Simulation summary

DFT-PBE run on PtRuNi2Si4 [Pm] finished: density of states within about 0.2 eV of the Fermi level = 0.243 states/eV per atom
DFT-PBEsol run on Co2NiSn2S2 [C2/m], -1% uniaxial strain along [001] finished: lattice constant a = 9.160 Å, lattice constant b = 5.340 Å, lattice constant c = 5.281 Å, density = 7.503 g/cm³, mean distance to the nearest neighbour = 2.287 Å, shortest distance from S to its first shell of neighbours = 2.140 Å
DFT (LDA) run on InGaSe2 [R3m], +4.5% uniaxial strain along [1-100] finished: volume = 26.3 Å³/atom
DFT-PBEsol run on LaSO [Cmce, No. 64] (remark: without LO-TO splitting) finished: highest zone-center phonon = 502 cm-1 [measured: highest zone-centre phonon 498 cm⁻¹ (powder, Raman)]
DFT-PBE run on CaGaGeH [P3m1, No. 156] (remark: without LO-TO splitting) finished: highest zone-center phonon = 1158 cm-1
DFT-PBEsol run on KMnH3 [Pm-3m, No. 221] finished: magnetic moment = 0.79 μB/atom
DFT-PBEsol run on SrZnAsF [P4/nmm, No. 129], in the SrZnPF lattice finished: mean distance to the nearest neighbour = 2.476 Å, mean distance from the As site to its 4 nearest neighbours = 2.524 Å
HSE06@PBE run on germanium(II) selenide, two-dimensional crystal finished: electron affinity = 3.22 eV
DFT-PBEsol run on Mn2Fe5Co [Amm2, No. 38] finished: density = 8.616 g/cm³, mean distance to the nearest neighbour = 2.400 Å, lattice constant a = 3.924 Å, lattice constant b = 5.603 Å, lattice constant c = 7.855 Å, mean distance from the Co site to its 14 nearest neighbours = 2.575 Å
DFT-PBE run on BaPbOS [R3m], -2% uniaxial strain along [0001] finished: volume = 24.8 Å³/atom
DFT-r2SCAN run on K6ZnS4 [P6_3mc, No. 186] finished: formation energy = -1.28 eV/atom
WC run on Tl3VSe4 [I-43m, No. 217] finished: electron effective mass = 1.47 m_e